According to PET-OMat-S (machine-learned potential), GdLaPd4 (F-43m) has an average volume per atom of 19.8 Å^3/atom.

According to r2SCAN meta-GGA, Na2BaNI (P4/mmm) has an average volume per atom of 26.9 Å^3/atom.

At the DFT (PBEsol) level, YGaAl4N6 (Cm) (+4.5% biaxial strain in the (100) plane) shows an average volume per atom of 11.9 Å^3/atom.

According to revPBE, cubic ordered Ga0.25Sc0.75N (No. 215) has an average volume per atom of 14.2 Å^3/atom.

At the PET-OMat-S (machine-learned potential) level, SrFeNO2 (P4/mmm) shows an average volume per atom of 12.3 Å^3/atom.

According to DFT (PBE), Mg2Cd2HgSe5 (P3m1) has an average volume per atom of 28.9 Å^3/atom.

According to r2SCAN meta-GGA, tetragonal PbSrTa2O6 (No. 123) (biaxially strained by +1.5% in the (110) plane) has an average volume per atom of 13.4 Å^3/atom.

At the SevenNet-l3i5 (machine-learned potential) level, ScAu2 (I4/mmm) shows an average volume per atom of 18.8 Å^3/atom.

According to MACE-MPA-0 (machine-learned potential), cubic Hg2O (No. 224) has an average volume per atom of 24.8 Å^3/atom.

At the DFT (PBE) level, orthorhombic InBiO4 (No. 63) shows an average volume per atom of 16.0 Å^3/atom.

At the r2SCAN meta-GGA level, Nb6BC3 (Amm2) shows an average volume per atom of 12.2 Å^3/atom.

According to DFT-LDA, rhombohedral Al2NP (No. 160) (uniaxially strained by -2.25% along [0001]) has an average volume per atom of 14.5 Å^3/atom.

According to PET-MAD-S 1.6 (machine-learned potential), Co2GaAl (P4/mmm) (+1.6% biaxial strain in the (100) plane) has an average volume per atom of 11.6 Å^3/atom.

At the DFT (PBE) level, tetragonal Al4NP2Sb (No. 115) shows an average volume per atom of 19.4 Å^3/atom.

According to DFT (PBEsol), antiperovskite MgCNi3 (biaxially strained by -0.8% in the (001) plane) has an average volume per atom of 10.6 Å^3/atom.

At the MACE-MPA-0 (machine-learned potential) level, wurtzite CdTe (P63mc) shows an average volume per atom of 36.9 Å^3/atom. Measurements on CdTe (F-43m) find a volume of 34.01 Å³/atom (diffraction).